First-principles data

formula	symmetry	case	method	remark	result	experiment
SrGeVO4	Pnma	-	PBE+U	-	atomic volume 14.9 Å³/atom	-
CdI2-type SnSe2	-	at 8 GPa	PBE+D3(BJ)	-	atomic volume 21.9 Å³/atom	SnSe2 (P-3m1) at ambient pressure: volume 25.74 Å³/atom (diffraction)
InGa3Te2Se2	P3m1	-2.4% biaxial strain in the (0001) plane, other dimensions held	PBE+D3(BJ)	-	wavenumber of the lowest-lying optical phonon at the Brillouin zone centre (negative if imaginary) 20.43 cm^-1	-
Pb3S2Se	P2/m	-	PET-OMat-S (machine-learned potential)	-	atomic volume 28.1 Å³/atom	-
Pb6SnSe7	I4/mmm	+2% uniaxial strain along [001], other dimensions held	GFN1-xTB (tight binding)	-	strain energy per atom 7.522 meV atom⁻¹; uniaxial stress (tension positive) 4.211 GPa	-
CaMg4La	F-43m	-	GGA-PBEsol	-	atomic volume 27.4 Å³/atom	-
AuGa3	Pm-3n	-	SevenNet-l3i5 (machine-learned potential)	-	atomic volume 18.7 Å³/atom	-
beta-Si3N4	P63/m	-	GFN1-xTB (tight binding)	-	electron effective mass m* 1.26 m₀	Si3N4 (amorphous): electron mass 0.5 m_e (film, approximate value)
tetragonal ZrO2	-	-	LDA	doubtful: it includes the strain energy of another functional's geometry	E − E_fluorite -9.60 meV atom⁻¹	-
HfTi2Nb2N5	R-3m	-	GGA-PBEsol	-	atomic volume 10.2 Å³/atom	-
ZrTi2Pb2Sn2	Fmmm	-	GGA-PBEsol	doubtful: it includes the strain energy of another functional's geometry	E_form -0.04 eV per atom	-
ilmenite-type MnSnO3	-	+3% biaxial strain in the (0001) plane	PET-OMat-S (machine-learned potential)	-	strain energy per atom 19.79 meV atom⁻¹; average in-plane stress (σxx + σyy)/2 (tensile > 0) 8.306 GPa	-
KPbCO3F	P-6m2	-	GLLB-SC	-	electron effective mass m* 0.77 m₀	-
Mn3AlC	Pm-3m	-	TPSS	doubtful: it includes the strain energy of another functional's geometry	E_form -0.13 eV per atom	-
Sn2GeSiO8	Cmm2	-1.5% biaxial strain in the (010) plane	revPBE	-	theoretical energy gap 1.28 eV	-
LiBa3Ru2O9	P63/mmc	-	HSE06	not the ground state	theoretical energy gap 0.00 eV	-
Pb3CdSSe3	R3m	-2% biaxial strain in the (0001) plane	HSE06	-	theoretical energy gap 0.71 eV	-
Fe4Co3Pd	P4/mmm	P4/mmm order with 50% unlike pairs	GGA-PBEsol	-	density of states N(E) averaged over approximately EF ± 0.4 eV 0.886 states/eV per atom; spin polarization near the Fermi level -57.62 %; largest local spin magnetic moment μ_spin 2.729 Bohr magnetons; relative energy E_rel (reference: Im-3m ordering) -33.47 meV atom⁻¹	-
zinc blende MgO	-	-	GW (G0W0@PBE)	-	theoretical energy gap 5.76 eV	MgO (magnesia, Fm-3m): band gap 7.8 eV
Pb2ZrHfO6	Fm-3m	-	r²SCAN	-	D_calc 9.128 g/cm3; nearest-neighbor distance averaged over all atoms 2.234 angstrom; lattice parameter along the a axis 8.280 angstrom; mean distance d_avg of the 12 nearest atoms from the Pb site 2.927 angstrom	-
W3MoS5Se3	Pm	-	PBE+D3(BJ)	-	E_form -0.83 eV per atom	-
PtTe2	-	freestanding sheet, +0.75% uniaxial strain along a shortest lattice vector	GGA-PBEsol	-	E_vac − E_VBM 4.75 eV	-
CrSb	F-43m	at 10 GPa	GGA-PBE	-	atomic volume 24.8 Å³/atom	CrSb (P63/mmc) at ambient pressure: volume 19.88 Å³/atom (diffraction)
TiSiO4	Cmmm	-	PBEsol+U	-	atomic volume 9.2 Å³/atom	-